C3H9In (P42/n): calculated and measured properties

Lattice constant c: calculated: rVV10 6.1 Å | measured: 6.278 Å (100 K, diffraction)
Volume: calculated: r2SCAN+D3(BJ) 9.73 Å³/atom; rVV10 9.895 Å³/atom; HSE06+D3(BJ) 9.877 Å³/atom; PET-OMat-S+D3(BJ) (machine-learned potential) 9.836 Å³/atom | measured: 10.27 Å³/atom (100 K, diffraction)
Lattice constant a: calculated: rVV10 12.99 Å | measured: 13.045 Å (100 K, diffraction)